First-principles data

## CdK₄As₂ (No. 166), at 2 GPa
PET-MAD-S 1.6 (machine-learned potential) results
mean atomic volume: 34.7 Å³/atom
experiment: CdK4As2 (R-3m) at ambient pressure: volume = 38.42 Å³/atom (diffraction)

## B2 IrAl (Pm-3m), -1.5% uniaxial strain along [001]
PBEsol results
calculated E_gap: 0.00 eV